Calculations on the (100) surface of Hg5 Mn2 in #127 (film 9.7 angstroms in thickness) with r2SCAN meta-GGA yield a surface energy per unit area of 0.53 J/m^2. With HSE12s, we obtain for antimony at the selenium position (site 2 of 4) in 6R-tantalum diselenide (substitution level 1/16) a DOS within ~0.4 eV of EF of 0.461 states/eV per atom. With GGA-PBEsol, we obtain for CuAl2-type iron distannide (remark: not the ground state) a DOS within ~0.4 eV of EF of 0.629 states/eV per atom, a spin polarization ratio near the Fermi energy of -31.11 % and a maximum local spin moment of 1.587 Bohr magnetons. When it is measured, the ordered moment is 1.6 μB (tetragonal, for Fe, neutron diffraction). Calculations on Li2ZrO3 in Cmmm with HSE12s yield a theoretical Eg^dir of 6.148 eV. In the lab, Li2ZrO3 (C2/c) shows a smallest direct gap of 5.5 eV (powder, UV-vis diffuse reflectance).